Simulation summary

1. KNbN2 (space group P41212): r2SCAN meta-GGA volume 18.6 Å³/atom
2. ZrNb3Al2C2 (space group P3m1, No. 156): GGA-PBEsol volume 14.9 Å³/atom
3. P5S (space group Imm2): r2SCAN meta-GGA volume 24.6 Å³/atom
4. BaAu2GeS4 (space group I222, No. 23): r2SCAN+rVV10 volume 24.6 Å³/atom
5. Na3Li4Cu18 (space group P4/mmm): r2SCAN meta-GGA volume 15.2 Å³/atom
6. LiSr2PdH5 (space group Pmmm, No. 47): r2SCAN meta-GGA volume 12.5 Å³/atom
7. Th2Bi (space group I4/mmm, No. 139): r2SCAN meta-GGA volume 32.1 Å³/atom
8. BiAuTe3 (space group R3m): optB86b-vdW volume 29.2 Å³/atom
9. TaSbO4 (space group C2/c): r2SCAN+rVV10 volume 13.3 Å³/atom [experiment: TaSbO4 (Pnna): volume 13.37 Å³/atom (diffraction)]
10. Nb2Pd (space group Fmmm, No. 69): GGA-PBEsol volume 16.4 Å³/atom
11. NaPaN2 (space group I4_1/amd, No. 141): r2SCAN meta-GGA volume 14.9 Å³/atom
12. Sc3AsO6 (space group I2_13, No. 199): r2SCAN+D4 volume 12.2 Å³/atom
13. KInS2 (space group C2/c): r2SCAN+rVV10 volume 27.7 Å³/atom [experiment: volume 27.91 Å³/atom (diffraction)]
14. BaMn2Sb2 (space group I4/mmm, No. 139): r2SCAN+rVV10 volume 27.6 Å³/atom
15. YB3O6 (space group P-6c2, No. 188): r2SCAN meta-GGA volume 15.7 Å³/atom
16. ScSe (space group P6_3/mmc, No. 194): r2SCAN meta-GGA volume 20.6 Å³/atom [experiment: ScSe (Fm-3m): volume 20.09 Å³/atom (diffraction)]
17. Ni4Zn3Ge (space group Im-3m, No. 229): r2SCAN meta-GGA volume 11.7 Å³/atom
18. LaCoSi (space group P4/nmm, No. 129): r2SCAN meta-GGA volume 20.2 Å³/atom
19. Sn3As4 (space group R-3m, No. 166): r2SCAN+rVV10 volume 23.7 Å³/atom
20. H2AsIO4 (space group P2/c, No. 13): r2SCAN+D4 volume 15.8 Å³/atom
21. Tl3(BH4)Br2 (space group Cmcm, No. 63): r2SCAN+rVV10 volume 20.4 Å³/atom
22. K2AgAs (space group Cmcm): r2SCAN+rVV10 volume 29.0 Å³/atom [experiment: K2AgAs (C2221): volume 29.86 Å³/atom (diffraction)]
23. Ho2Mg (space group Cmcm, No. 63): r2SCAN meta-GGA volume 28.3 Å³/atom
24. Ba2NiPdO6 (space group P-3m1, No. 164): r2SCAN+U volume 14.1 Å³/atom
25. NaOsO3 (space group Pm-3m, No. 221): r2SCAN meta-GGA volume 11.3 Å³/atom
26. K3Sc2V3O12 (space group P2_13, No. 198): r2SCAN meta-GGA volume 15.8 Å³/atom
27. Cs2BiSb (space group P2_12_12_1, No. 19): r2SCAN+rVV10 volume 47.9 Å³/atom
28. Li2AgGa (space group F-43m): r2SCAN meta-GGA volume 15.2 Å³/atom
29. NdRu2Rh2B4 (space group P-4, No. 81): GGA-PBEsol volume 12.3 Å³/atom
30. LiHgSbS3 (space group Cc, No. 9): r2SCAN+rVV10 volume 22.7 Å³/atom
31. CaBePH (space group P4/nmm, No. 129): HSE06 hybrid DFT volume 14.0 Å³/atom
32. Zr(SeO3)2 (space group P-3, No. 147): r2SCAN meta-GGA volume 16.1 Å³/atom